Calculated properties

compound	symmetry	system	method	remark	volume [Å³/atom]	measured
Hg5SSe4	I4/mmm	-	DFT-HSE06	-	23.1	-
ordered Sn₀.₂₅Ge₀.₇₅S₀.₂₅Te₀.₇₅	Pm	-	DFT-PBEsol	-	26.2	-
TiCuAl₂	P4/mmm	-	DFT-HSE06	-	14.6	-
K₂AcLuSe₄	P2/m	-	r²SCAN+SOC	-	31.3	-
Al₆P₅As	C222	at 2 GPa	DFT-r2SCAN	-	20.4	-
Na₂AuBi	Cmcm	-	SevenNet-0 (machine-learned potential)	-	27.6	-
ScBiAs₂O₈	Pnc2	-	HISS	-	11.7	-
Pb2Sn2Se2STe	Pmmm	-	MACE-MPA-0 (machine-learned potential)	-	29.6	-
Ga	Cmcm	-	PET-OMat-S (machine-learned potential)	doubtful: it relaxed to a cell whose proportions differ from the given one's by over 8%	19.3	volume 18.68 Å³/atom (257 K, diffraction)
InAl5AsSb5	P3m1	-1.5% biaxial strain in the (11-20) plane	DFT-PBEsol	-	28.4	-
YPdP	P63/mmc	+2% biaxial strain in the (0001) plane	DFT (LDA)	-	18.2	-
ordered Zr₀.₅Ti₀.₅PdCuAl	P4̄m2	-	DFT-r2SCAN	-	15.0	-
ordered Cs₁.₅K₀.₅AgP	Pm	-	r²SCAN+D3(BJ)-ATM	-	32.8	-
VClBr₃	Pmn2₁	-	r²SCAN+rVV10	-	31.9	-
Ti3TaIn2	P4/mmm	at 2.5 GPa	DFT-r2SCAN	-	18.1	-
Hf3WC4	Pm-3m	-	DFT (LDA)	-	11.3	-
AlB₂N₂P	I4̄m2	at 20 GPa	DFT (LDA)	-	8.5	-
KN₃	R3̄m	-	DFT (LDA)	-	18.2	KN3 (I4/mcm): volume 16.62 Å³/atom (diffraction)
Hf3ZrS2	P-3m1	-	DFT-PBEsol	-	19.0	-
bcc V	-	-1.5% uniaxial strain along [111]	MEAM (force field)	-	13.9	unstrained V (Im-3m): volume 13.82 Å³/atom (diffraction)
PtZn2	P-3m1	-	vdW-DF-C09	-	14.3	-
In₅GaAs₂Sb₄	C2	-	r²SCAN+rVV10	-	31.3	-
ordered K₀.₅Na₀.₅BaBr₃	R3	+0.75% biaxial strain in the (0001) plane	optPBE-vdW	-	40.0	-
Sr3Sb2O8	R-3m	-	HISS+SOC	-	15.6	-